Computed values

WC run on Sc4In3N7 [I4/mmm] finished: directional harmonic mean hole mass ⟨1/mh*⟩⁻¹ = 0.475 m₀
hybrid DFT (HSE06) run on MnGaNO [Pca2₁] (remark: not the ground state) finished: net magnetic moment μ = 1.25 Bohr magnetons per atom
DFT (PBEsol) run on ZnS [P3m1] finished: volume = 19.2 Å3/atom [measured: ZnS (4-layer polytype, P63mc): volume = 19.81 Å³/atom (diffraction)]
DFT (PBEsol) run on delta-Al₃Ni₂ finished: volume = 13.5 Å3/atom
DFT (r2SCAN) run on RhIn₃ [P4₂/mnm], at 4 GPa finished: cell length a = 6.964 Å, unit cell dimension c = 7.045 Å, crystallographic density Dx = 8.698 g/cc, average nearest-neighbor distance ⟨dNN⟩ = 2.631 Å, closest interatomic contact involving rhodium = 2.629 Å [measured: RhIn3 (P42/mnm) at ambient pressure: a = 6.983, c = 7.111 Å (single crystal, single-crystal XRD)]
hybrid DFT (HSE06) run on Zr₃W₂ [I4/mmm], -0.8% uniaxial strain along [001] finished: electronic density of states near the Fermi level (within about 0.2 eV) = 0.903 states/eV per atom, strain energy = 0.466 meV per atom, tension-positive uniaxial stress = -0.625 GPa
DFT (r2SCAN) run on CaAuGa₆ [P4/mmm], at 20 GPa finished: electronic density of states near the Fermi level (within about 0.2 eV) = 0.123 states/eV per atom
DFT (PBEsol) run on Sr₂Ca₂Ga₃GeN₄ [Pm] finished: volume = 16.8 Å3/atom
DFT (r2SCAN) run on Fe₅Ge₂ [Ibam], +1% biaxial strain in the (001) plane (remark: doubtful: it relaxed to a cell whose proportions differ from the given one's by over 8%) finished: electronic density of states near the Fermi level (within about 0.4 eV) = 0.579 states/eV per atom, spin polarization P close to the Fermi level = -40.85 %, largest local spin magnetic moment μ_spin = 2.835 μ_B, strain energy = 2.225 meV per atom, mean in-plane stress σ∥ (positive = tensile) = 2.711 GPa
SOGGA11-X run on RbUO₃Cl [P2₁/m], +1% uniaxial strain along [100] finished: calculated bandgap = 6.25 eV
SevenNet-l3i5 (machine-learned potential) run on Y₂AgGe₆ [Amm2] finished: heat of formation = -0.34 eV/atom
G0W0+BSE run on HfSn₂PtS₈ [P3m1], +3.6% biaxial strain in the (0001) plane finished: median optical transition energy = 4.493 eV
hybrid DFT (HSE06) run on ordered CdS₀.₆Te₀.₄ [Imm2], +1.5% biaxial strain in the (010) plane finished: cell length a = 4.413 Å, unit-cell parameter b = 21.60 Å, unit cell dimension c = 6.199 Å, crystallographic density Dx = 5.133 g/cc, average nearest-neighbor distance ⟨dNN⟩ = 2.616 Å, d_min(Cd–first shell) = 2.548 Å
PET-OMat-S (machine-learned potential) run on TiWMoCo5 [Amm2] finished: volume = 12.3 Å3/atom
DFT (PBEsol) run on anatase (TiO₂), -0.5% uniaxial strain along [100] finished: optical absorption threshold at 10 per micron = 3.065 eV, index of refraction at 589 nm = 2.774, k (589 nm) = 0.000, index of refraction at 193 nm = 2.251, k (193 nm) = 0.886 [measured: unstrained TiO2 (anatase, I41/amd): refractive index = 2.55 (visible)]
r2SCAN+D3(BJ) run on C₁₈H₁₄O₂Se₂ [P1̄], -0.75% biaxial strain in the (010) plane finished: strain energy = 0.055 meV per atom, mean in-plane stress σ∥ (positive = tensile) = -0.148 GPa